DFT results

With r²SCAN, we obtain for Ti₄GeC₂P (P6̄m2) (+1% [112̄0] uniaxial strain) an atomic volume of 13 Å^3/atom.

With PBEsol, we obtain for PtSeO₄ (Cmcm) (at 5 gigapascals) an atomic volume of 11 Å^3/atom.

With PET-OMat-S (machine-learned potential), we obtain for Co₃Zn₂Al (I4/mmm) an atomic volume of 12 Å^3/atom.

With r²SCAN, we obtain for rock-salt ScSb (Fm-3m) an atomic volume of 26 Å^3/atom. As measured, it has a volume of 25.14 Å³/atom (diffraction).

With SevenNet-0 (machine-learned potential), we obtain for HfRhP (Pnma) (biaxially strained by -1.5% in the (001) plane) an atomic volume of 15 Å^3/atom.

With PBEsol, we obtain for Ca₂MgNi₄Al₃ (P4̄m2) (+1.6% [001] uniaxial strain) an atomic volume of 17 Å^3/atom.

With SevenNet-l3i5 (machine-learned potential), we obtain for TaNb₂Ni₂Al₇ (Cm) (at 8 gigapascals) an atomic volume of 14 Å^3/atom.

Calculations on Nb₃TiSi₂Sn₂ (P3m1) with HSE06 yield an atomic volume of 19 Å^3/atom.